DFT results

cubic Al2Co21B6 (space group No. 225); r2SCAN meta-GGA; largest local moment: 2.12 μB; magnetisation μ0M: 1.08 T; magnitude of the spin polarization at the Fermi level: 56 %; E(lowest non-FM order) − E(FM): 26 meV per magnetic atom
rhombohedral V7Cu12Rb8Cs4SbO32 (space group No. 160), (11-20) face; r2SCAN meta-GGA; γ_surf: 0.80 J m-2
Ca2MgTeO6 (space group P21/c); HSE06 hybrid DFT; calculated smallest valence-to-conduction band separation at the same k-point: 5.45 eV; calculated density: 4.67 g/cm^3; energy above the convex hull of competing phases: -6 meV atom⁻¹
rhombohedral yttrium orthoborate (space group No. 167); HSE06 hybrid DFT; magnetic moment per atom: 0.00 μ_B/atom
orthorhombic Mn4Sb2O9 (space group No. 60); r2SCAN+U; calculated VBM–CBM gap: 1.35 eV
cubic Li3TeF (space group No. 221); r2SCAN meta-GGA; mean atomic volume: 14.8 Å3/atom
monoclinic carborundum (space group No. 6); r2SCAN meta-GGA; calculated smallest valence-to-conduction band separation at the same k-point: 1.81 eV; vs experiment: SiC (3C, F-43m): smallest direct gap 6.0 eV (298 K)
hexagonal Si11C13 (space group No. 185); HSE06 hybrid DFT; calculated smallest valence-to-conduction band separation at the same k-point: 3.62 eV; calculated density: 3.26 g/cm^3; energy above the convex hull of competing phases: 127 meV atom⁻¹
trigonal Be11CaSe12 (space group No. 162); HSE06 hybrid DFT; mean atomic volume: 15.9 Å3/atom
tetragonal SnGaNi (space group No. 129), (112) face, ISPIN = 1; r2SCAN meta-GGA; electron work function: 4.45 eV
tiemannite (mercury(II) selenide); r2SCAN+rVV10; elastic shear modulus: 12 GPa; Young's modulus E: 35 GPa; vs experiment: shear modulus 14.8 GPa (isotropic average of measured elastic constants)
ScIrO4 (space group P21/c); r2SCAN+rVV10; incompressibility: 194 GPa